| compound | space group | case | theory | remark | longitudinal speed of sound in a polycrystal [km/s] | transverse speed of sound in a polycrystal [km/s] | elastic Debye temperature [K] | experiment |
|---|---|---|---|---|---|---|---|---|
| Zn4SeO7 | F-43m | on the lattice of Zn4TeO7 | PET-MAD-S 1.6 (machine-learned potential) | - | 5.536 | 2.740 | 388.1 | - |
| cubic Ni7Au | Fm-3m | same cell size and shape as CuNi7 | MACE-MPA-0 (machine-learned potential) | - | 6.152 | 3.086 | 463.1 | - |
| fcc copper | - | - | GFN1-xTB (tight binding) | - | 3.577 | 1.556 | 217.1 | longitudinal speed of sound 4700 m/s (mean value), transverse speed of sound 2260 m/s (mean value), Debye temperature 343 K (low-temperature value) |
| Au3Mg | Pm-3m | - | EAM (force field) | - | 3.392 | 1.377 | 178.4 | - |
| hexagonal ordered Si0.5Ge0.5 | P63/mmc | - | LDA | - | 5.126 | 2.580 | 333.4 | - |
| B2 ruthenium monosilicide | - | - | LDA | - | 7.129 | 3.706 | 537.0 | - |
| Ca4Al6O12S | I-43m | - | SevenNet-l3i5+D3(BJ) (machine-learned potential) | - | 7.307 | 3.457 | 459.1 | - |
| cubic IrAl3 | Pm-3m | - | PET-MAD-S 1.6 (machine-learned potential) | - | 5.343 | 2.772 | 381.3 | - |
| cubic neodymium monosulfide | Fm-3m | - | MACE-MPA-0 (machine-learned potential) | - | 4.646 | 2.474 | 286.0 | - |
| antifluorite Mg2Ge | Fm-3m | - | PET-OMAD-S (machine-learned potential) | - | 5.526 | 3.357 | 397.6 | Debye temperature 488 K (calorimetric, specific heat) |
| cubic Ir3RhAl4 | Im-3m | - | PBE | - | 5.482 | 2.935 | 408.2 | - |
| cubic SrWO3 | Pm-3m | - | PET-OMAD-S (machine-learned potential) | - | 5.807 | 2.663 | 384.7 | - |
| cubic BaSrHf2O6 | Fm-3m | - | SevenNet-l3i5 (machine-learned potential) | - | 6.132 | 3.554 | 481.3 | - |
| hexagonal ordered Sn0.5Ge0.5 | P63mc | - | PBEsol | - | 4.133 | 2.382 | 257.8 | - |
| As2Sn2O7 | Fd-3m | - | MACE-MPA-0 (machine-learned potential) | - | 6.474 | 3.496 | 498.7 | - |
| tetragonal IrCo2Al | P4/mmm | - | PBE | - | 5.294 | 2.807 | 404.9 | - |
| Sn4Se3S | Pm-3m | - | MACE-MPA-0 (machine-learned potential) | - | 3.674 | 1.876 | 208.3 | - |
| Fe | Fm-3m | - | PET-OMat-S (machine-learned potential) | - | 5.185 | 3.335 | 500.6 | Fe (Im-3m): longitudinal speed of sound 5.96 km/s (bulk (plate) velocity), Debye temperature 453 K (calorimetric, fit to whole heat capacity curve); Fe (bcc, Im-3m): transverse speed of sound 3226 m/s (polycrystal) |
| B1 yttrium(III) nitride | - | - | PBEsol | - | 7.576 | 4.645 | 628.8 | - |
| cubic CaPb3 | Pm-3m | - | LDA | - | 2.741 | 1.436 | 159.0 | - |
| cubic gallium(III) antimonide | F-43m | same cell size and shape as InSb | LAK | doubtful | 3.601 | 2.443 | 236.6 | unstrained GaSb (zincblende, F-43m): Debye temperature 266 K (300 K) |
| cubic La3Sn | Pm-3m | - | PET-OMat-S (machine-learned potential) | - | 3.204 | 1.752 | 183.2 | - |
| cubic Ti4C3N | Pm-3m | same cell size and shape as Hf4C3N | PET-MAD-S 1.6 (machine-learned potential) | - | 8.143 | 5.269 | 746.4 | - |
| cubic RhMn | Pm-3m | - | MACE-MPA-0 (machine-learned potential) | - | 5.650 | 2.896 | 399.2 | - |